Computed values

With hybrid DFT (HSE06), we obtain for InTaI₆ in P-31c a calculated energy band gap of 0.0 eV.
With HSE06 with spin-orbit coupling, we obtain for TlCu₂GaSe₄ in I-4 a calculated energy band gap of 0.3 eV.
Calculations on Fe2Cr3O12 in R32 with r2SCAN+U yield a calculated energy band gap of 2.1 eV.
Calculations on LiYSe₂ in R-3m with hybrid DFT (HSE06) yield a calculated energy band gap of 2.4 eV.
With DD-r2SCANH with spin-orbit coupling, we obtain for lead(II) hydroxide in Pna2₁ a calculated energy band gap of 5.5 eV.
With hybrid DFT (HSE06), we obtain for Li4BN2(N3) in Cmmm a calculated energy band gap of 3.2 eV.
With hybrid DFT (HSE06), we obtain for Ba₂P₂TeS₅ in P-1 a calculated energy band gap of 2.7 eV.
Calculations on LaAuSi in I4₁md with DFT-PBE yield a calculated energy band gap of 0.0 eV.
Calculations on AlSbO3 in R-3 with hybrid DFT (HSE06) yield a calculated energy band gap of 3.9 eV.
Calculations on RbLi₂F₃ in Cmcm with DFT (r2SCAN) yield a calculated energy band gap of 7.6 eV.
Calculations on PbVO₂F₃ in Cc with DFT-PBE yield a calculated energy band gap of 2.5 eV.
Calculations on NaNiPO4·H2O in Pmn21 with r2SCAN+U+rVV10 yield a calculated energy band gap of 4.4 eV.
Calculations on Ir3TeBr7 in Cm with hybrid DFT (HSE06) yield a calculated energy band gap of 2.1 eV.
Calculations on VWNi₆ in P4/mmm with DFT (r2SCAN) yield a calculated energy band gap of 0.0 eV.
With hybrid DFT (HSE06), we obtain for AcHBr2 in P63/mmc a calculated energy band gap of 5.3 eV.
With hybrid DFT (HSE06), we obtain for Pd3S4Br2 in C2/m a calculated energy band gap of 1.3 eV.
As measured, Na2PdC2 (P-3m1) has a smallest direct gap of 2.09 eV (powder, diffuse reflectance). Calculations on Na₂PdC₂ in P-3m1 with hybrid DFT (HSE06) yield a calculated energy band gap of 1.5 eV.
With DD-r2SCANH with spin-orbit coupling, we obtain for Cs2ThCl6 in P-3m1 a calculated energy band gap of 8.3 eV.
With hybrid DFT (HSE06), we obtain for DyAgSe2 in P212121 (remark: 4f levels left out) a calculated energy band gap of 2.0 eV.
With DFT (r2SCAN), we obtain for LiMnRuAs in Cmme a calculated energy band gap of 0.0 eV.
With hybrid DFT (HSE06), we obtain for Rb₃KNa₂P₂ in P3m1 a calculated energy band gap of 0.9 eV.
With r2SCAN+rVV10, we obtain for TiFeAs in Pnma (nonmagnetic calculation) a calculated energy band gap of 0.0 eV.
With hybrid DFT (HSE06), we obtain for beta-cadmium oxalate a calculated energy band gap of 5.2 eV.
Calculations on Hf₇O₁₁N₂ in P1 with hybrid DFT (HSE06) yield a calculated energy band gap of 5.0 eV.